First-principles data

ordered CdS₀.₅Te₀.₅ (#156); CHGNet 0.3.0 (machine-learned potential) (remark: without LO-TO splitting); maximum zone-center phonon frequency (no LO-TO splitting) 222 cm-1
Ba₃La₄Se₉ (#146); DFT-HSE06; calculated min. direct gap 2.915 eV
LaTlS2 (R3m); vdW-DF2; E_f -1.77 eV atom⁻¹
WRu₃ (#221); N12; density of states N(E) averaged over approximately EF ± 0.2 eV 0.917 states/eV per atom; mean Fermi speed 4.824 10⁵ m/s
Sc3Co6AlIn2 (C2/m); PET-OMat-S (machine-learned potential); V/N 14.5 A^3/atom
V₂Pd₈NiRu (#12), [010] axis strained by +2.4%, remaining dimensions unchanged; DFT-r2SCAN; mean nearest-neighbour distance 2.676 Å; minimum first-shell distance around Pd 2.666 Å; first-shell Pd bond distance (max.) 2.839 Å
CuC₂N₃ (#63), (001) biaxial strain, ε = -2%; rVV10 (remark: without LO-TO splitting); maximum zone-center phonon frequency (no LO-TO splitting) 2328 cm-1 [experiment: unstrained CuC2N3 (Cmcm): highest zone-centre phonon = 2294 cm⁻¹ (powder, Raman and infrared spectroscopy)]
Cs₂K₂ZnP₂ (#166); DFT-r2SCAN; V/N 38.7 A^3/atom
Ag2CdSiSe3Te (Cm), -1.5% biaxial strain in the (100) plane; DFT-PBEsol; elastic strain energy 2.440 meV per atom; ⟨σ∥⟩ (tension positive) -0.978 GPa
YPd₅Sb (#123); DFT (LDA); V/N 17.2 A^3/atom
A15 V₃Ga (#223), [110]–[001] shear strain: +3.6%; DFT-HSE06 (remark: doubtful: the cell isn't fully relaxed); calculated band gap 0.00 eV [experiment: unstrained V3Ga (β, Cr3Si type, Pm-3n): band gap = 0 eV (a metal, no gap)]
SnSi₅ (#119), pressure: 4.5 GPa; BEEF-vdW; calculated min. direct gap 0.370 eV
Ca₃W₂O₉ (#166); DFT-PBEsol; bulk modulus 125 GPa
Sc₂Se₃ (#71); PET-OMat-S (machine-learned potential); mean κ_lat (T = 300 K) 5.362 W m⁻¹ K⁻¹; mean phonon thermal conductivity κph at 300 K, excluding phonon-isotope scattering 5.438 W m⁻¹ K⁻¹
TaTiW₈ (#2); EAM (force field); G_Hill 130.4 GPa; Young's modulus (Voigt–Reuss–Hill average) 335.4 GPa; maximum zone-centre phonon frequency ω_max of the modelled cell 290.2 cm-1; mixing energy relative to TiW₄ and TaW₄ in the C2/m structure 8.083 meV per atom; Poisson's ratio (Hill) 0.286; longitudinal sound velocity vl (polycrystalline) 5.000 km s⁻¹
Mg3Zn2Se2Te3 (R3m), +1% biaxial strain in the (10-10) plane; DFT-HSE06; calculated min. direct gap 1.792 eV